Relaxed structures from a DFT study of interstitial K in Sb2Te3 (R-3m)

They can include metastable forms and reference structures, such as a clean host or a free molecule. Learned potentials proposed many of the starting structures, and made any amorphous part.

A periodic cell (KSb20Te30, charge +1), relaxed in r2SCAN+rVV10 with forces of up to 0.10 eV/Å left:
51
Lattice="10.7161 -3.7122 0 -4.2864 2.4748 -10.3073 0 14.8487 0" pbc="T T T"
Te -4.26 2.512 -10.294
Te 0.051 2.58 -10.297
Te 6.413 6.143 -10.298
Te -2.092 13.633 -10.267
Sb 6.494 8.648 -8.565
Sb 4.236 4.907 -8.378
Sb -2.167 8.555 -8.372
Sb 2.08 8.675 -8.416
Sb 0.099 12.398 -8.366
Sb 4.284 12.444 -8.393
Sb -2.07 16.175 -8.385
Sb 2.142 1.307 -8.254
Sb 6.401 1.26 -8.296
Sb -0.019 4.992 -8.284
Te 4.085 7.357 -6.789
Te -1.992 11.039 -6.817
Te 6.45 11.331 -6.797
Te 2.174 11.141 -6.669
Te 4.248 0.042 -6.604
Te -2.156 3.776 -6.599
Te 2.11 3.772 -6.579
Te 6.387 3.762 -6.617
Te -0.035 7.484 -6.629
Te 0.002 14.871 -6.632
K 6.423 8.68 -5.143
Te 6.475 -1.257 -3.701
Te 4.304 2.435 -3.721
Te 0.045 2.459 -3.736
Te 8.62 2.454 -3.72
Te 2.146 6.198 -3.693
Te -0.032 9.934 -3.669
Te 2.179 13.6 -3.685
Te 6.416 6.001 -3.538
Te 8.782 10.01 -3.533
Te 4.123 10.054 -3.496
Sb 2.163 1.24 -2.018
Sb 6.46 1.251 -2.031
Sb 0.009 4.922 -2.05
Sb 2.034 8.68 -1.958
Sb 8.63 -2.387 -1.948
Sb 4.219 4.899 -1.946
Sb 8.577 4.909 -1.936
Sb 0.064 12.4 -1.911
Sb 4.299 12.531 -1.933
Sb 6.357 8.722 -1.741
Te 4.235 7.439 -0.054
Te 8.576 0.016 -0.003
Te 2.103 3.65 -0.004
Te 6.41 3.709 -0.029
Te 8.572 7.443 -0.013
Te 6.446 11.214 -0.02

A periodic cell (KSb38Te57, charge +1), relaxed in r2SCAN+rVV10:
96
Lattice="-4.2864 9.8991 -10.3073 -15.0026 3.7122 0 -4.2864 12.3739 10.3073" pbc="T T T"
Te -19.259 13.623 -10.274
Sb -17.143 12.357 -8.337
Sb -12.869 12.382 -8.337
Sb -8.58 12.41 -8.295
Te -17.141 14.844 -6.679
Te -12.869 14.883 -6.701
Te -8.584 14.86 -6.663
Te -4.271 7.418 -6.649
Te -14.976 11.136 -6.645
Te -10.712 11.158 -6.64
Te -6.418 11.161 -6.646
Te -10.72 6.177 -3.681
Te -6.427 6.177 -3.683
Te -17.161 9.916 -3.675
Te -12.872 9.923 -3.679
Te -8.572 9.91 -3.692
Te -4.297 9.928 -3.708
Te -15.024 13.627 -3.685
Te -10.693 13.616 -3.655
Te -6.424 13.639 -3.696
Te -17.126 17.377 -3.674
Te -8.561 17.331 -3.616
Te -12.832 17.126 -3.506
Sb -19.24 16.138 -2.055
Sb -12.836 4.948 -1.984
Sb -8.56 4.928 -2.03
Sb -4.269 4.955 -1.987
Sb -14.995 8.694 -1.985
Sb -10.718 8.676 -2.025
Sb -6.403 8.671 -2.019
Sb -17.165 12.396 -2.006
Sb -12.882 12.419 -2.019
Sb -8.538 12.384 -2.02
Sb -6.408 16.102 -1.974
Sb -10.643 16.049 -1.903
Sb -15.036 16.067 -1.938
Sb -17.198 19.828 -1.903
Sb -8.475 19.798 -1.889
Sb -12.859 19.806 -1.7
Te -12.876 7.424 -0.054
Te -15.055 11.185 -0.054
Te -10.707 3.667 -0.041
Te -6.427 3.717 -0.011
Te -2.145 3.771 0.024
Te -8.572 7.431 -0.041
Te -4.284 7.43 -0.046
Te -6.401 11.137 -0.031
Te -10.723 11.152 -0.047
Te -8.521 14.835 0.01
Te -17.159 14.873 -0.021
Te -12.902 14.874 -0.028
Te -19.266 18.553 0.006
Te -15.017 18.571 0.013
Te -10.704 18.56 0.026
Te -21.372 22.239 0.039
Te -17.139 22.278 0.031
Te -12.856 22.282 0.019
Sb -8.563 9.907 1.678
Sb -10.758 6.12 1.877
Sb -6.434 6.139 1.883
Sb -12.95 9.91 1.87
Sb -4.221 9.88 1.887
Sb -6.385 13.643 1.917
Sb -10.777 13.66 1.882
Sb -15.019 6.197 1.961
Sb -17.16 9.917 1.958
Sb -15.009 13.603 1.963
Sb -17.185 17.287 2.043
Sb -12.881 17.327 2.003
Sb -8.543 17.292 2.002
Sb -19.263 21.031 1.987
Sb -15.02 21.042 2.002
Sb -10.706 21.038 2.003
Te -10.896 8.577 3.43
Te -6.254 8.552 3.491
Te -8.588 12.575 3.48
Te -15.017 8.697 3.628
Te -17.131 12.384 3.648
Te -12.853 12.375 3.602
Te -10.73 16.086 3.638
Te -19.298 16.046 3.658
Te -14.998 16.068 3.676
Te -6.404 16.083 3.664
Te -17.129 19.788 3.692
Te -12.846 19.806 3.674
K -8.565 9.903 5.14
Te -15.01 11.135 6.646
Te -12.841 14.851 6.646
Te -17.12 14.818 6.658
Te -8.555 14.828 6.68
Te -19.285 18.58 6.664
Te -10.886 11.255 6.793
Te -6.242 11.237 6.855
Sb -14.979 13.605 8.331
Sb -10.705 13.67 8.402
Sb -6.379 13.694 8.413

A periodic cell (KSb38Te57, charge +1), relaxed in r2SCAN+rVV10:
96
Lattice="-4.2864 9.8991 -10.3073 -15.0026 3.7122 0 -4.2864 12.3739 10.3073" pbc="T T T"
Te -19.264 13.619 -10.279
Sb -17.132 12.361 -8.327
Sb -12.86 12.388 -8.316
Sb -8.573 12.411 -8.283
Te -17.15 14.841 -6.651
Te -12.868 14.88 -6.658
Te -4.271 7.423 -6.611
Te -14.985 11.141 -6.611
Te -10.715 11.158 -6.604
Te -6.424 11.162 -6.615
Te -8.578 14.857 -6.633
Te -10.714 6.176 -3.714
Te -6.423 6.176 -3.718
Te -17.156 9.909 -3.712
Te -12.869 9.916 -3.715
Te -8.574 9.908 -3.727
Te -4.289 9.925 -3.736
Te -15.022 13.628 -3.718
Te -10.697 13.619 -3.695
Te -6.419 13.638 -3.719
Te -8.563 17.33 -3.655
Te -17.132 17.361 -3.709
Te -12.84 17.12 -3.536
Sb -19.247 16.129 -2.059
Sb -12.842 4.948 -1.991
Sb -8.566 4.921 -2.045
Sb -4.279 4.946 -2.008
Sb -15.005 8.689 -1.997
Sb -10.729 8.67 -2.038
Sb -6.417 8.667 -2.037
Sb -17.172 12.389 -2.017
Sb -12.894 12.413 -2.044
Sb -8.553 12.38 -2.034
Sb -6.416 16.098 -1.988
Sb -10.66 16.043 -1.922
Sb -15.046 16.063 -1.946
Sb -17.204 19.816 -1.924
Sb -8.485 19.788 -1.909
Sb -12.857 19.796 -1.711
Te -15.049 11.186 -0.052
Te -10.706 3.668 -0.037
Te -6.427 3.715 -0.012
Te -2.146 3.769 0.022
Te -12.873 7.427 -0.047
Te -8.571 7.432 -0.036
Te -4.292 7.436 -0.046
Te -6.408 11.142 -0.026
Te -10.722 11.151 -0.043
Te -8.523 14.84 0.01
Te -17.155 14.869 -0.021
Te -12.899 14.87 -0.028
Te -19.269 18.554 0.007
Te -15.014 18.569 0.008
Te -10.704 18.56 0.023
Te -21.377 22.239 0.034
Te -17.133 22.274 0.028
Te -12.853 22.275 0.014
Sb -8.566 9.915 1.692
Sb -10.749 6.126 1.898
Sb -6.424 6.144 1.903
Sb -12.94 9.92 1.89
Sb -4.216 9.893 1.906
Sb -6.378 13.648 1.93
Sb -10.76 13.668 1.902
Sb -15.01 6.201 1.968
Sb -17.152 9.929 1.969
Sb -15.001 13.614 1.974
Sb -17.176 17.294 2.045
Sb -12.869 17.332 2.017
Sb -8.53 17.3 2.025
Sb -19.254 21.037 1.997
Sb -15.011 21.046 2.02
Sb -10.695 21.042 2.019
Te -10.906 8.574 3.49
Te -6.244 8.559 3.521
Te -8.585 12.587 3.519
Te -12.857 12.379 3.637
Te -15.027 8.695 3.656
Te -17.13 12.389 3.68
Te -19.291 16.062 3.691
Te -15 16.076 3.705
Te -10.725 16.091 3.676
Te -6.403 16.087 3.697
Te -17.136 19.788 3.72
Te -12.85 19.804 3.709
K -8.567 9.903 5.145
Te -15.008 11.135 6.61
Te -17.113 14.826 6.632
Te -12.844 14.849 6.61
Te -8.556 14.827 6.64
Te -19.277 18.582 6.632
Te -10.895 11.246 6.764
Te -6.23 11.238 6.798
Sb -14.986 13.597 8.319
Sb -10.713 13.662 8.381
Sb -6.388 13.685 8.391

A periodic cell (KSb20Te30, charge +1), relaxed in HSE06:
51
Lattice="10.7161 -3.7122 0 -4.2864 2.4748 -10.3073 0 14.8487 0" pbc="T T T"
Te -4.266 2.509 -10.292
Te 6.412 6.164 -10.277
Te -2.099 13.62 -10.264
Sb 6.512 8.647 -8.61
Sb 4.233 4.903 -8.39
Sb -2.168 8.536 -8.367
Sb 2.082 8.668 -8.41
Sb 0.111 12.406 -8.364
Sb 4.287 12.446 -8.386
Sb -2.074 16.173 -8.388
Sb 2.145 1.307 -8.264
Sb 6.405 1.26 -8.318
Sb -0.026 4.98 -8.315
Te -1.986 11.041 -6.872
Te 4.067 7.34 -6.822
Te 6.447 11.357 -6.825
Te 6.394 3.75 -6.653
Te -0.033 7.46 -6.666
Te 2.166 11.143 -6.69
Te 0.015 14.883 -6.659
Te 4.247 0.054 -6.635
Te 2.108 3.749 -6.62
Te -2.15 3.776 -6.636
K 6.424 8.68 -5.147
Te 6.469 -1.24 -3.665
Te 4.298 2.445 -3.682
Te 0.045 2.476 -3.693
Te 8.621 2.45 -3.685
Te 2.134 6.185 -3.663
Te -0.025 9.926 -3.633
Te 2.179 13.619 -3.649
Te 6.416 5.985 -3.506
Te 8.802 10.029 -3.509
Te 4.118 10.044 -3.446
Sb 2.17 1.246 -1.995
Sb 6.459 1.255 -2.007
Sb 0.003 4.924 -2.042
Sb 2.029 8.671 -1.959
Sb 8.633 -2.389 -1.939
Sb 4.225 4.904 -1.94
Sb 8.569 4.909 -1.934
Sb 0.057 12.407 -1.914
Sb 4.305 12.541 -1.946
Sb 6.34 8.726 -1.697
Te 4.243 7.455 -0.06
Te 8.576 0.017 -0.004
Te 4.332 0.099 -0.002
Te 2.104 3.653 -0.003
Te 6.413 3.71 -0.026
Te 8.569 7.444 -0.009
Te 6.452 11.195 -0.041

A periodic cell (KSb20Te30, net moment 1 μB), relaxed in HSE06:
51
Lattice="10.7161 -3.7122 0 -4.2864 2.4748 -10.3073 0 14.8487 0" pbc="T T T"
Te -4.26 2.517 -10.292
Te 0.048 2.587 -10.302
Te 6.42 6.14 -10.298
Te -2.091 13.626 -10.269
Sb 6.489 8.653 -8.59
Sb 4.242 4.906 -8.388
Sb -2.163 8.55 -8.394
Sb 2.082 8.675 -8.43
Sb 0.093 12.402 -8.368
Sb 4.282 12.443 -8.399
Sb -2.066 16.167 -8.397
Sb 2.147 1.302 -8.284
Sb 6.406 1.253 -8.308
Sb -0.011 4.987 -8.292
Te -2.002 11.031 -6.869
Te 4.089 7.362 -6.837
Te 6.444 11.329 -6.845
Te 6.39 3.758 -6.663
Te -0.036 7.483 -6.676
Te 2.173 11.133 -6.712
Te 0.009 14.879 -6.671
Te 4.239 0.039 -6.648
Te -2.153 3.773 -6.644
Te 2.11 3.765 -6.624
K 6.423 8.682 -5.149
Te 6.473 -1.25 -3.653
Te 4.303 2.445 -3.675
Te 0.041 2.462 -3.687
Te 8.629 2.462 -3.674
Te 2.139 6.189 -3.653
Te -0.034 9.938 -3.618
Te 2.181 13.6 -3.637
Te 6.419 6.016 -3.487
Te 8.774 10.005 -3.487
Te 4.135 10.058 -3.449
Sb 2.158 1.242 -2.013
Sb 6.458 1.258 -2.016
Sb 0.003 4.926 -2.022
Sb 2.046 8.673 -1.959
Sb 8.624 -2.392 -1.936
Sb 4.216 4.907 -1.932
Sb 8.577 4.911 -1.926
Sb 0.061 12.4 -1.898
Sb 4.3 12.529 -1.914
Sb 6.365 8.716 -1.72
Te 4.233 7.447 -0.055
Te 8.576 0.017 -0.004
Te 2.103 3.642 -0.006
Te 6.408 3.703 -0.028
Te 8.57 7.442 -0.012
Te 6.44 11.221 -0.019

A periodic cell (KSb20Te30, charge +1), relaxed in DD-RSH-CAM:
51
Lattice="10.7161 -3.7122 0 -4.2864 2.4748 -10.3073 0 14.8487 0" pbc="T T T"
Te -4.265 2.51 -10.292
Te 0.051 2.579 -10.303
Te 6.415 6.154 -10.285
Te -2.091 13.624 -10.266
Sb 6.494 8.653 -8.577
Sb 4.238 4.893 -8.385
Sb -2.166 8.535 -8.376
Sb 2.07 8.679 -8.421
Sb 0.113 12.41 -8.369
Sb 4.27 12.449 -8.394
Sb -2.06 16.176 -8.388
Sb 2.144 1.304 -8.263
Sb 6.408 1.264 -8.304
Sb -0.022 4.984 -8.298
Te -1.983 11.032 -6.858
Te 4.065 7.344 -6.82
Te 6.445 11.358 -6.82
Te 2.164 11.141 -6.669
Te 4.252 0.052 -6.604
Te -2.152 3.777 -6.599
Te 2.109 3.761 -6.579
Te 6.387 3.753 -6.618
Te -0.033 7.468 -6.634
Te 0.012 14.881 -6.626
K 6.423 8.681 -5.146
Te 6.473 -1.244 -3.696
Te 4.301 2.442 -3.72
Te 8.62 2.45 -3.718
Te 0.045 2.465 -3.729
Te 2.137 6.188 -3.693
Te -0.022 9.924 -3.653
Te 2.181 13.615 -3.674
Te 6.415 5.983 -3.514
Te 8.798 10.026 -3.51
Te 4.117 10.055 -3.457
Sb 2.167 1.247 -2.01
Sb 6.458 1.252 -2.024
Sb 0.004 4.925 -2.044
Sb 2.031 8.668 -1.958
Sb 8.626 -2.378 -1.943
Sb 4.211 4.899 -1.94
Sb 8.581 4.905 -1.934
Sb 0.068 12.396 -1.91
Sb 4.303 12.54 -1.933
Sb 6.359 8.72 -1.728
Te 4.231 7.449 -0.06
Te 8.576 0.016 -0.004
Te 2.1 3.649 -0.009
Te 6.413 3.709 -0.028
Te 8.571 7.442 -0.011
Te 6.449 11.207 -0.035

A periodic cell (KSb20Te30, net moment 1 μB), relaxed in DD-RSH-CAM:
51
Lattice="10.7161 -3.7122 0 -4.2864 2.4748 -10.3073 0 14.8487 0" pbc="T T T"
Te -4.261 2.517 -10.291
Te 0.05 2.591 -10.299
Te 6.421 6.136 -10.298
Te -2.086 13.627 -10.269
Sb 6.484 8.655 -8.575
Sb 4.243 4.902 -8.383
Sb -2.165 8.546 -8.393
Sb 2.076 8.68 -8.43
Sb 0.096 12.406 -8.364
Sb 4.275 12.446 -8.397
Sb -2.062 16.168 -8.392
Sb 2.146 1.302 -8.276
Sb 6.405 1.255 -8.298
Sb -0.01 4.989 -8.283
Te -1.994 11.022 -6.851
Te 4.078 7.359 -6.816
Te 6.443 11.339 -6.822
Te 2.172 11.132 -6.68
Te 4.238 0.039 -6.613
Te -2.155 3.773 -6.61
Te 2.11 3.768 -6.589
Te 6.386 3.76 -6.628
Te -0.037 7.486 -6.643
Te 0.006 14.879 -6.635
K 6.422 8.682 -5.149
Te 6.477 -1.251 -3.688
Te 4.304 2.445 -3.709
Te 0.041 2.459 -3.722
Te 8.63 2.461 -3.709
Te 2.142 6.188 -3.689
Te 2.182 13.597 -3.67
Te -0.032 9.939 -3.65
Te 6.42 6.007 -3.51
Te 8.783 10.008 -3.508
Te 4.127 10.067 -3.467
Sb 2.158 1.24 -2.022
Sb 6.46 1.256 -2.026
Sb 0.005 4.925 -2.03
Sb 2.043 8.669 -1.962
Sb 8.623 -2.388 -1.94
Sb 4.212 4.905 -1.936
Sb 8.584 4.908 -1.929
Sb 0.068 12.395 -1.899
Sb 4.302 12.533 -1.915
Sb 6.369 8.713 -1.736
Te 4.227 7.447 -0.055
Te 8.576 0.017 -0.004
Te 2.101 3.638 -0.008
Te 6.409 3.704 -0.029
Te 8.571 7.442 -0.012
Te 6.439 11.225 -0.02
